- Bi2Sb4Se6Te3, sheet: HSE06@PBE calculated largest eigenvalue gap in the neighborhood of the Fermi level 1.268 eV, calculated occupied-unoccupied gap 1.268 eV
- Sn<sub>3</sub>CuO<sub>4</sub> (I4mm), ultrathin sheet, 2-layer stack: DFT-LDA (remark: doubtful) WF 4.77 eV
- Si<sub>5</sub>CGe<sub>4</sub> (Imm2), (100) facet, 3.7 Å slab: r²SCAN (remark: doubtful: it includes the strain energy of another functional's geometry) surface energy σ 0.93 J m⁻²
- Pd<sub>2</sub>SrGe<sub>2</sub> (Fmmm): vdW-DF-cx D(E) averaged from about 0.4 eV below to about 0.4 eV above E<sub>F</sub> 0.530 states/eV per atom
- LiMgP (P-62m), (10-10) facet, 11.3 Å slab: HSE06@PBE calculated bandgap energy 1.35 eV [experiment: bulk LiMgP (cubic MgAgAs type (C1b, half-Heusler), F-43m): band gap = 2.3 eV (powder, 300 K, UV-Vis diffuse reflectance)]
- Si<sub>5</sub>C<sub>3</sub> (P-43m), substitutional boron impurity at the silicon site (B<sub>Si</sub>) (next to 4 Si), on 1 of 20 sublattice sites: r²SCAN (remark: doubtful) energy of substitution -1.80 eV
- Hf2TaNbN4 (P-6m2): GGA-PBEsol D(E) averaged from about 0.4 eV below to about 0.4 eV above E<sub>F</sub> 0.342 states/eV per atom
- VTa (Cmmm), (100) facet, 8.0 Å slab: GGA-PBE WF 3.71 eV
- CdGePAs (R3m): MACE-MPA-0 (machine-learned potential) c<sub>44</sub> 12.77 GPa
- In<sub>2</sub>Cd<sub>2</sub>MgSiO<sub>8</sub> (Cm): DFT-LDA (remark: doubtful: it includes the strain energy of another functional's geometry) energy of mixing ΔE<sub>mix</sub> (reference states: Cd<sub>3</sub>In<sub>2</sub>SiO<sub>8</sub> and Mg<sub>3</sub>In<sub>2</sub>SiO<sub>8</sub>, both in space group Cm) 4.467 meV per atom
- MoTiSi<sub>4</sub> (P2/c), (001) facet, 5.9 Å slab: DFT-LDA D(E) averaged from about 0.2 eV below to about 0.2 eV above E<sub>F</sub> 0.572 states/eV per atom
- rock-salt ZrN, substitutional carbon impurity at the nitrogen site (C<sub>N</sub>), on 1 of 16 sublattice sites: GGA-PBEsol (remark: doubtful) energy of substitution 1.65 eV
- w-AlN, (10-10) facet, 10.7 Å slab: DFT-LDA surface energy σ 2.49 J m⁻²
- Si<sub>3</sub>H (P-3m1), ultrathin sheet, 2-layer stack: rev-vdW-DF2 ionization energy 4.83 eV
- PtGe<sub>2</sub> (Pnnm), (001) facet, 4.4 Å slab: DFT-LDA WF 5.07 eV
- ordered In<sub>0.5</sub>Ga<sub>0.5</sub>Se (P6<sub>3</sub>mc), ultrathin sheet, 2-layer stack: r2SCAN+D3(BJ) (remark: doubtful) ionization energy 6.08 eV